Simulation summary

Task: estimate the DFT-r2SCAN result for UCo15Ga16 (Fm-3m) (no spin).
Answer: mean atomic volume 12.2 Å³/atom

Task: estimate the r2SCAN+rVV10 result for trigonal Y4ZrN4F2 (P-3m1).
Answer: mean atomic volume 13.7 Å³/atom

Q: What does DFT-HSE06 give for trigonal KCu2AsS4 (P3121)?
A: The mean atomic volume is 21.4 Å³/atom.

Task: estimate the DFT-r2SCAN result for monoclinic La4Y2O9 (C2/m) (no spin).
Answer: mean atomic volume 15.4 Å³/atom

Task: estimate the r2SCAN+rVV10 result for In2AlAs3 (Cmc21).
Answer: mean atomic volume 26.2 Å³/atom

Q: What does DFT-r2SCAN give for cubic Ca3Ru4Ge4 (I-43m)?
A: The mean atomic volume is 19.6 Å³/atom.

Q: What does DFT-r2SCAN give for orthorhombic ordered LaY2Ni2CuSi5Se0.25S0.75 (Pmm2)?
A: The mean atomic volume is 17.2 Å³/atom.

Task: estimate the DFT-r2SCAN result for monoclinic ScPd11Ag24 (Cm) (no spin).
Answer: mean atomic volume 16.5 Å³/atom

Task: estimate the DFT-r2SCAN result for NaCa11Mg32Rh16 (P4mm).
Answer: mean atomic volume 19.7 Å³/atom

Q: What does r2SCAN+rVV10 give for monoclinic ordered Ge13Te1.5Se0.5 (Pm)?
A: The mean atomic volume is 24.2 Å³/atom.

Q: What does DFT-r2SCAN give for tetragonal CdSiP2 (I-42d)?
A: The mean atomic volume is 21.2 Å³/atom.

Task: estimate the r2SCAN+rVV10 result for orthorhombic InCl (Ibam).
Answer: mean atomic volume 28.0 Å³/atom
Experiment gives InCl (P213) a volume of 29.56 Å³/atom (diffraction).